First-principles data

At the PBEsol level, LaPt5 (Cmmm) shows a volume of 18.2 Å³ per atom. When LaPt5 (P6/mmm) is measured, the volume is 18.42 Å³/atom (diffraction). According to PBEsol, PdNiSi2 (Pmmn) has a volume of 12.7 Å³ per atom. At the PBE level, SrIn2Al2 (Imm2) shows a volume of 25.9 Å³ per atom. According to PBE, Hf4ZnSi (I422) has a volume of 19.3 Å³ per atom. At the PET-OMat-S+D3(BJ) (machine-learned potential) level, HfZrS4 (C2/m) shows a volume of 21.7 Å³ per atom. At the PET-MAD-S 1.6 (machine-learned potential) level, ordered Zr0.5Ti0.5Si (Pmc21) shows a volume of 16.4 Å³ per atom. At the PET-OMAD-S (machine-learned potential) level, ordered ZnS0.5Se0.5 (P3m1) shows a volume of 20.8 Å³ per atom. According to PBEsol, ordered Hf0.25Zr0.75Al3 (Amm2) (remark: doubtful: it relaxed to a cell whose proportions differ from the given one's by over 8%) has a volume of 17.0 Å³ per atom. At the Stillinger-Weber (force field) level, Cd4Se2STe (Pm) shows a volume of 28.4 Å³ per atom. At the r²SCAN level, Cd5SSe4 (Imm2) shows a volume of 28.1 Å³ per atom. At the PET-MAD-S 1.6 (machine-learned potential) level, K2MgZnF6 (Fm-3m) shows a volume of 12.9 Å³ per atom. According to SevenNet-l3i5 (machine-learned potential), InAl2N2As (P3m1) has a volume of 16.1 Å³ per atom.